[PBEsol] beta-cristobalite-type GeO₂(110) surface [I4̄2d, #122], 5.4 Å film: electron affinity = 5.7 eV
[r2SCAN+D3(BJ)] Mo2SSe2Te [Cm], sheet, 4 layers (remark: doubtful): electron affinity = 4.2 eV
[AFQMC] KBaHgBi [F4̄3m, #216]: cohesive energy = 2.161 eV/atom
[DD-r2SCANH] HfSn₃O₈ [Immm, #71], V_{Sn} (q = 0) (site 1 of 2), 24-atom cell: calculated gap between filled and empty levels = 1.038 eV, net spin moment of the cell = 4 μB, largest spin moment on one atom = 0.722 μB
[LDA] Ca₃AsP₂ [P6̄2m, #189], Ga_{As}, 1 in 6 (remark: doubtful: it includes the strain energy of another functional's geometry): substitution energy = 2.0 eV
[SevenNet-l3i5 (machine-learned potential)] Zr₆C₃N₂ [C2/m, #12]: volume = 14 Å³ per atom
[r2SCAN] IrCu₃(112̄0) surface [R3̄m, #166], 7.8 Å film: surface energy = 2.1 J/m²
[rVV10] SnZrO₃ [R3̄, #148], sheet, 2 layers: hole mass (harmonic mean over directions) = 0.782 m_e
[HSE06] Co5Te6 [R-3], (10-11) surface, 5.4 Å film: work function = 4.8 eV
[EAM (force field)] Zr₄AuAg [P4/mmm, #123] (remark: doubtful: it relaxed to a cell whose proportions differ from the given one's by over 8%): volume = 22 Å³ per atom
[PBEsol] ZrCoNiZn(110) surface [F4̄3m, #216], 6.3 Å film: surface energy = 1.9 J/m²
[r2SCAN+rVV10] Hf₂Zr₄FeSn₂ [Amm2, #38]: volume = 21 Å³ per atom
[r2SCAN] BaCa₂Mg₂In₂(112̄0) surface [R3̄m, #166], 7.6 Å film: mean distance to the nearest neighbour = 3.158 Å, distance between the film's outermost nuclei = 6.000 Å, shortest distance between two atoms = 2.934 Å
[MACE-MPA-0+D3(BJ) (machine-learned potential)] InAlTe₂S [Cm, #8]: bulk modulus = 25 GPa
[SCAN+rVV10] Sr₅Ga₂ [C2/c, #15]: density of states within about 0.4 eV of the Fermi level = 0.979 states/eV per atom
[r2SCAN] GaAl₄N₅ [I4̄, #82]: calculated smallest direct gap = 4.239 eV
[r2SCAN] Zr₄Cu₂Au₂AlGa₃ [Cmm2, #35]: shear modulus (Hill average) = 59.42 GPa, Young's modulus (Hill average) = 153.6 GPa, energy of mixing from Zr4Au4AlGa3 and Zr4Cu4AlGa3 in the P-43m structure = 13.14 meV/atom, Poisson's ratio (Hill average) = 0.293, longitudinal speed of sound in a polycrystal = 5.004 km/s, transverse speed of sound in a polycrystal = 2.709 km/s
[r2SCAN] Sr₃AgIn [Cmcm, #63]: volume = 36 Å³ per atom
[rVV10] Bi₄Sb₂Se₃Te₆ [P3m1, #156], Se_{Te} (q = 0) (site 3 of 6), 60-atom cell, from the pure elements: defect formation energy = -0.1 eV
[HSE06] PtAg3 [I4/mmm], Cu substituting for Ag (site 1 of 2), 1 in 24 (remark: doubtful: it includes the strain energy of another functional's geometry): substitution energy = 0.1 eV
[SevenNet-0 (machine-learned potential)] TaNb₃Fe₁₂ [Im3̄m, #229]: volume = 13 Å³ per atom
[HSE06] SrSnO₃ [Cmcm, #63]: volume = 13 Å³ per atom [observed: SrSnO3 (Pnma): volume 13.13 Å³/atom (diffraction)]
[r2SCAN] Zr3O [P6322], Cr substituting for Zr, 1 in 18: lattice constant a = 5.641 Å, lattice constant c = 5.182 Å, mean distance from the doped site to its 2 nearest neighbours = 2.400 Å, change in volume per atom = -0.984 %
[r2SCAN] BeZn₃SeS₃ [R3m, #160]: volume = 19 Å³ per atom
[HSE06] HfTi₄C₅(110) surface [I4/mmm, #139], 6.6 Å film: density of states within about 0.2 eV of the Fermi level = 0.129 states/eV per atom
[vdW-DF3-opt2] Sr₂Rh₃Sb₄(001) surface [Fmmm, #69], 13.3 Å film (remark: doubtful: it includes the strain energy of another functional's geometry): surface energy = 0.4 J/m²
[PBEsol] Pt₅NiCu₄ [P4/mmm, #123]: lattice constant a = 2.722 Å, lattice constant c = 17.80 Å, density = 16.23 g/cm³, mean distance to the nearest neighbour = 2.614 Å, shortest distance between two atoms = 2.588 Å
[r2SCAN+D3(BJ)] GaS [Pnnm] (remark: doubtful: it includes the strain energy of another functional's geometry): energy of formation = -0.8 eV per atom [observed: GaS (P63/mmc): formation enthalpy -50 kcal/mol (298 K)]
[AM05] Pt₁₂Ni₃Cu [P4/mmm, #123] (remark: doubtful: it includes the strain energy of another functional's geometry): energy of formation = -0.1 eV per atom
[r2SCAN] Nb4Au [C2/m], (100) surface, 6.7 Å film: density of states within about 0.2 eV of the Fermi level = 1.465 states/eV per atom
[PET-OMat-S (machine-learned potential)] HfZr₂NbN₄ [R3̄m, #166] (remark: without LO-TO splitting): top optical phonon = 510 cm⁻¹
[MACE-MPA-0 (machine-learned potential)] Al5InN5As [Cm]: volume = 13 Å³ per atom